We ran DFT (PBEsol) on a (100) film of K2NaNbSe4 (about 12 Å thick (on the ordered crystal's own axes)) and found that its a-axis lattice constant is 7.275 Å, its b-axis lattice constant is 7.968 Å, its ⟨dNN⟩ is 2.686 Å and its geometric thickness (center to center of the outermost atoms) is 10.60 Å.
When a Ga-on-Zn substitution (Ga_Zn) (site 3 of 4) in Hg₃Te₇Zn₄ (space group Cm) (doped with 25% gallium) is calculated with r2SCAN meta-GGA, the a-axis lattice constant is 19.61 Å, the b-axis lattice constant is 4.506 Å, the c lattice constant is 11.02 Å, the average distance from the dopant site to its 4 nearest neighbors is 2.725 Å and the per-atom volume change ΔV/V0 is 2.902 %.
When a Sn-on-Ta substitution (Sn_Ta) in Ta₂Ti (space group I4/mmm) (site fraction 1/18) is calculated with r2SCAN meta-GGA, the a-axis lattice constant is 3.318 Å, the c lattice constant is 9.707 Å, the average distance from the dopant site to its 14 nearest neighbors is 3.076 Å and the per-atom volume change ΔV/V0 is 0.460 %.
We ran DFT (PBEsol) on AlAs₈Ga₄In₃ (space group Amm2) and found that its a-axis lattice constant is 8.226 Å, its b-axis lattice constant is 8.218 Å and its c lattice constant is 11.66 Å.
When a Bi-on-Pb substitution (Bi_Pb) in full-Heusler PbPd₂Sc (doped with 25% bismuth) is calculated with r2SCAN meta-GGA, the a-axis lattice constant is 6.663 Å, the average distance from the dopant site to its 8 nearest neighbors is 2.927 Å and the per-atom volume change ΔV/V0 is 0.716 %.
We ran DFT (PBEsol) on Na₃O₄Pu (space group Fmmm) and found that its a-axis lattice constant is 6.598 Å, its b-axis lattice constant is 9.598 Å and its c lattice constant is 13.16 Å. In the lab, it shows a = 13.302, b = 9.634, c = 6.651 Å (295 K, powder X-ray diffraction, on the paper's own axes).
We ran HSE06 hybrid DFT on a P-on-As substitution (P_As) in scheelite-type AsLaO₄ (site fraction 1/10) and found that its a-axis lattice constant is 5.164 Å, its c lattice constant is 11.88 Å, its average distance from the dopant site to its 4 nearest neighbors is 1.552 Å and its per-atom volume change ΔV/V0 is -0.629 %.
We ran DFT (PBEsol) on a Se-on-As substitution (Se_As) (site 2 of 3) in As₅In₆N (space group Cm) (site fraction 1/15) and found that its a-axis lattice constant is 7.212 Å, its b-axis lattice constant is 12.56 Å, its c lattice constant is 7.185 Å, its average distance from the dopant site to its 4 nearest neighbors is 2.731 Å and its per-atom volume change ΔV/V0 is 0.692 %.
When AuO₃Sc (space group Cmmm) is calculated with r2SCAN meta-GGA, the a-axis lattice constant is 8.070 Å, the b-axis lattice constant is 10.09 Å and the c lattice constant is 3.159 Å.
When a Mn-on-Ti substitution (Mn_Ti) (site 2 of 2) in Ir₃Rh₃Ti₂ (space group P6̄m2) (site fraction 1/6) is calculated with r2SCAN meta-GGA, the a-axis lattice constant is 5.463 Å, the c lattice constant is 4.367 Å, the average distance from the dopant site to its 12 nearest neighbors is 2.709 Å and the per-atom volume change ΔV/V0 is -0.386 %.
We ran r2SCAN meta-GGA on zinc-blende HgSe (space group F4̄3m) and found that its a-axis lattice constant is 6.192 Å. Experiment gives it a = 6.085 Å (tiemannite, synthetic, X-ray diffraction).
We ran r2SCAN meta-GGA on Na substituting for Cu in CuBS2 (space group I-42d) (1 in 10) and found that its a-axis lattice constant is 5.054 Å, its c lattice constant is 8.975 Å, its average distance from the dopant site to its 4 nearest neighbors is 2.463 Å and its per-atom volume change ΔV/V0 is 1.935 %.